Computed values

r2SCAN+rVV10 predicts that Se (C2221) has an energy above hull of 39 meV/atom, a cohesive energy of 2.66 eV/atom and a density of 4.49 g/cm³. Experimentally, Se (P3121) has a cohesive energy of 227 kJ/mol (atomisation energy). Experimentally, Se (hexagonal (metallic), P3121) has a density of 4.79 g/cm³.
r²SCAN predicts that monoclinic TaLaO4 (P2_1/c, monoclinic) has a mean Bader basin volume (La) of 18.2 Å³, a mean Bader basin volume (Ta) of 9.1 Å³ and a mean Bader basin volume (O) of 13.7 Å³.
r²SCAN predicts that Al9Co3Nd2 (Cmcm, orthorhombic) has an electrons per atom (filled shells, Nd 5d) of 2.7, a band centre from the Fermi level (filled shells, Nd 5d) of -2.26 eV, an electrons per atom (filled shells, Co 3d) of 8.0, a band centre from the Fermi level (filled shells, Co 3d) of -1.35 eV, an electrons per atom (filled shells, Al 3p) of 2.1 and a band centre from the Fermi level (filled shells, Al 3p) of -3.15 eV.
r²SCAN predicts that GaCo2Tb6 (Immm, orthorhombic) has a mean Bader charge (Tb) of 0.92 e, a mean Bader charge (Co) of -1.76 e and a mean Bader charge (Ga) of -2.00 e.
r²SCAN gives ZnAu2Ca3 (Pnma, orthorhombic) a volume of 25.8 Å³ per atom.
HSE06 gives MgNiCo5O12 (P1) a calculated band gap of 2.48 eV.
r2SCAN+U shifted to the HSE06 gap predicts that InFeLa2O6 (P2_1/c, monoclinic) has an onset of direct absorption at 1 per μm of 3.87 eV, a calculated onset above band gap of 0.36 eV, an onset of direct absorption at 10 per μm of 4.52 eV, a direct absorption at 589 nm of 0.00 per μm and an efficiency of an ideal solar cell 0.5 μm thick by direct absorption of 0.2 %.
r2SCAN+rVV10 shifted to the HSE06 gap gives Ca6Br5Cl7 (Amm2, orthorhombic) a refractive index at long wavelengths of 1.70, an electronic permittivity of 2.88, a refractive index at 589 nm of 1.72, a birefringence at long wavelengths of 0.040, a birefringence at 589 nm of 0.043 and a Abbe number of 41.
r2SCAN+rVV10 gives C32H28MnO10 (P-1, triclinic) a field gradient Vzz (Mn) of 2.83 ×10²¹ V/m², a field gradient's asymmetry (Mn) of 0.97, a quadrupole coupling size (Mn) of 22.6 MHz and a highest NQR line (Mn) of 6.01 MHz.
r²SCAN predicts that Ga4Pt3NiY2 (P-4m2, tetragonal) has a sizes of spin moments (with spin-orbit coupling, Ni) of 0.45 μB.
r²SCAN gives Zr3PrF15 (R3m, rhombohedral) a mean Bader basin volume (Pr) of 15.2 Å³, a mean Bader basin volume (Zr) of 9.7 Å³ and a mean Bader basin volume (F) of 14.7 Å³.
r²SCAN gives Al4Zn3AgLa2 (P-4m2, tetragonal) a formation energy of -0.46 eV per atom.
r2SCAN+rVV10 predicts that SrBaAs3 (Cmmm, orthorhombic) has a volume of 28.5 Å³ per atom.
r²SCAN predicts that Pd3Au12Zn (P4/mmm) has an electrons per atom (filled shells, Pd 4d) of 9.5, a band centre from the Fermi level (filled shells, Pd 4d) of -2.06 eV, an electrons per atom (filled shells, Au 5d) of 9.8, a band centre from the Fermi level (filled shells, Au 5d) of -4.27 eV, an electrons per atom (filled shells, Zn 3d) of 10 and a band centre from the Fermi level (filled shells, Zn 3d) of -7.77 eV.
HSE06 predicts that orthorhombic perovskite ScTbO3 (remark: 4f levels left out) has a calculated least direct gap of 6.34 eV. Experimentally, ScTbO3 (Pnma) has a band gap of 5.61 eV (film, ellipsometry).
r2SCAN + spin-orbit coupling predicts that GaInZnTe4 (I-4, tetragonal) has a valence split off energy of 0.83 eV, a valence spin splitting of 0.00 meV, a valence spin splitting coefficient α of 0.12 eV Å, a conduction spin splitting of 0.00 meV and a conduction spin splitting coefficient α of 0.11 eV Å.
r²SCAN gives Au2ThGe2 (I4/mmm, tetragonal) an interband ε2 (0.5 eV) of 48, an interband ε2 (0.75 eV) of 36, an interband ε2 (1 eV) of 36, an interband ε2 (1.25 eV) of 30, an interband ε2 (1.5 eV) of 24 and an interband ε2 (2 eV) of 23.
r2SCAN+U+rVV10 gives PbV(OH)2F3 (P-1) a hole mass (at 5° from c) of 4.6 m_e and a hole mass (at 11° from b) of 12 m_e.
r²SCAN gives AlGa4La (Cmcm, orthorhombic) a shear modulus of 25.9 GPa, a Young's modulus of 68.8 GPa, a Poisson ratio of 0.33, a density of 6.09 g/cm³, a hydrostatic bulk modulus of 67.0 GPa and a universal anisotropy index of 0.72.
r2SCAN+rVV10 gives Na2Si2Se5 (Cmcm, orthorhombic) an electrons per atom (filled shells, Si 3p) of 2.3, an electrons per atom (filled shells, Se 4p) of 4.6 and a band centre from the valence band top (filled shells, Se 4p) of -1.92 eV.
r²SCAN predicts that LiPaF6 (R-3) has a formation energy of -3.84 eV per atom.
r2SCAN+rVV10 gives CeLiCsTe3 (P2_1/m, monoclinic) a hole mass (along b) of 2.3 m_e, a hole mass (along [101]) of 2.6 m_e and a hole mass (at 6° from [10−1]) of 17 m_e.
r²SCAN gives IrCaGe2Si (I4mm, tetragonal) a mean Bader basin volume (Ca) of 13.6 Å³, a mean Bader basin volume (Ir) of 25.9 Å³, a mean Bader basin volume (Ge) of 18.4 Å³ and a mean Bader basin volume (Si) of 17.5 Å³.
r2SCAN+rVV10 gives TiRb2Br4F2 (I4/mmm, tetragonal) a calculated band gap of 1.77 eV.
r²SCAN gives Zn3Ir2MgSi2 (P3m1, trigonal) a calculated band gap with spin-orbit coupling of 0.00 eV.
r2SCAN+rVV10 predicts that C14H30O22S2Zn (P-1) has a calculated band gap of 3.06 eV.
r²SCAN gives ZnPtNi2 (P4/mmm, tetragonal) an electrons per atom (filled shells, Ni 3d) of 8.9, a band centre from the Fermi level (filled shells, Ni 3d) of -1.72 eV, an electrons per atom (filled shells, Pt 5d) of 9.2, a band centre from the Fermi level (filled shells, Pt 5d) of -3.65 eV, an electrons per atom (filled shells, Zn 3d) of 10 and a band centre from the Fermi level (filled shells, Zn 3d) of -7.28 eV.
r²SCAN predicts that TaAg2F8 (C2/m, monoclinic) has a mean spins with what they induce (Ag) of 0.50 μB.
r²SCAN gives HfMg2S4 (P4_122, tetragonal) a mean Bader charge (Mg) of 1.70 e, a mean Bader charge (Hf) of 2.31 e and a mean Bader charge (S) of -1.43 e.
r²SCAN predicts that Ru2Ba3O7 (I4/mmm, tetragonal) has a reflectance (450 nm) of 22 %, a reflectance (550 nm) of 16 %, a reflectance (633 nm) of 11 % and a reflectance (650 nm) of 10 %.
r2SCAN+rVV10 predicts that AsI3F6 (P-1) has a hole mass (at 10° from [111]) of 1.4 m_e, a hole mass (at 30° from the normal to the bc plane) of 2.4 m_e and a hole mass (at 18° from [01−1]) of 40 m_e.
r2SCAN+rVV10 predicts that Ca4GeBr5 (C2/m, monoclinic) has a plasma frequency of 1.58 eV, a rms Fermi velocity of 3.09 ×10⁵ m/s, a resistivity times mean free path of 99.0 ×10⁻¹⁶ Ω m², a lowest plasma frequency of 0.13 eV, a highest plasma frequency of 2.70 eV and a resistivity times mean free path along best axis of 38.0 ×10⁻¹⁶ Ω m².